* CsNaSeF6 (space group P312), -1% biaxial strain in the (0001) plane: HSE06 hybrid DFT calculated energy band gap 5.8 eV
* InGa<sub>2</sub>AlP<sub>4</sub> (space group #111): r2SCAN meta-GGA calculated energy band gap 1.8 eV
* Mg<sub>3</sub>ZnSe<sub>4</sub> (space group #38), (010)-plane biaxial strain: +1%: DD-r2SCANH calculated energy band gap 3.9 eV
* BiNbO4 (space group C2/c), +1% biaxial strain in the (001) plane: MS1 calculated energy band gap 2.9 eV [observed: unstrained BiNbO4 (Pnna): band gap = 3.08 eV (powder, diffuse reflectance)]
* K<sub>2</sub>AgF<sub>3</sub> (space group #71): r2SCAN+SOC calculated energy band gap 2.6 eV
* CaCuIn2 (space group Cmcm): HISS calculated energy band gap 0.0 eV
* ScPtAl (space group #189): HSE06 hybrid DFT calculated energy band gap 0.0 eV
* Pb<sub>6</sub>SiO<sub>8</sub> (space group #216): HSE06 hybrid DFT calculated energy band gap 3.2 eV
* RuAlO<sub>4</sub> (space group #14): r2SCAN meta-GGA calculated energy band gap 0.0 eV
* Ag3PS4 (space group I-42m): DD-r2SCANH calculated energy band gap 2.4 eV [observed: Ag3PS4 (Pmn21): band gap = 2.43 eV (powder, diffuse reflectance)]
* CaZn<sub>3</sub>Ge (space group #99): HSE06 hybrid DFT calculated energy band gap 0.0 eV
* MnIrCoGe (space group #216), at a pressure of 3 GPa: r2SCAN meta-GGA calculated energy band gap 0.0 eV
* cadmium metatantalate (CdTa<sub>2</sub>O<sub>6</sub>) (space group #44), keeping the ZnTa<sub>2</sub>O<sub>6</sub> lattice: DD-PBE0 calculated energy band gap 4.7 eV
* In<sub>2</sub>C<sub>3</sub>N<sub>6</sub> (space group #155): r2SCAN+SOC calculated energy band gap 2.4 eV
* Cd<sub>2</sub>Zn<sub>2</sub>Se<sub>3</sub>Te (space group #5): r2SCAN meta-GGA calculated energy band gap 1.3 eV
* Ti2Co2Cu (space group Immm): r2SCAN+rVV10 calculated energy band gap 0.0 eV
* B2 VRu, +1.5% axial strain in the [111] direction: HISS calculated energy band gap 0.0 eV [observed: unstrained VRu (CsCl type, Pm-3m): band gap = 0 eV (a metal, no gap)]
* ZnIn<sub>2</sub> (space group #65), keeping the MgIn<sub>2</sub> lattice: optB88-vdW calculated energy band gap 0.0 eV
* KTlBa<sub>2</sub>Br<sub>6</sub> (space group #146), keeping the KTlPb<sub>2</sub>Br<sub>6</sub> lattice: DFT (PBEsol) calculated energy band gap 4.0 eV
* Sr<sub>2</sub>HgGe (space group #139): HSE06 hybrid DFT calculated energy band gap 0.3 eV
* In<sub>2</sub>Ga<sub>2</sub>AsP<sub>2</sub>Sb (space group #3): PBEsol+D3 (remark: doubtful: the gap is so narrow that the bands may be crossed or inverted) calculated energy band gap 0.1 eV
* SrNi<sub>2</sub>Si<sub>2</sub> (space group #139), (001)-plane biaxial strain: -3.6%: HSE06 hybrid DFT calculated energy band gap 0.0 eV
* TiGa (space group #123): rev-vdW-DF2 calculated energy band gap 0.0 eV
* CaZrN<sub>2</sub> (space group #166), (0001)-plane biaxial strain: +1%: HSEsol calculated energy band gap 1.4 eV
* RuIn<sub>3</sub> (space group #136), (110)-plane biaxial strain: +1%: HSE06 hybrid DFT calculated energy band gap 0.6 eV
* Cu2ZrSe3 (space group C2/m): AM05 calculated energy band gap 0.4 eV
* SrCuSi (space group #194): HISS calculated energy band gap 0.0 eV
* SrPtAl (space group #189), keeping the CaPtAl lattice: HSE12s calculated energy band gap 0.0 eV
* BaGa<sub>3</sub>In (space group #42): HSE06 hybrid DFT calculated energy band gap 0.0 eV
* La2Pd2Si (space group Immm): DFT (PBEsol) calculated energy band gap 0.0 eV
* tantalum phosphide (TaP) (space group #109), -2.4% axial strain in the [110] direction: r2SCAN meta-GGA calculated energy band gap 0.0 eV [observed: unstrained TaP (I41md): band gap = 0 eV (metallic, no gap)]
* Li<sub>2</sub>Cd<sub>2</sub>PSb (space group #160): HSE06 hybrid DFT calculated energy band gap 0.4 eV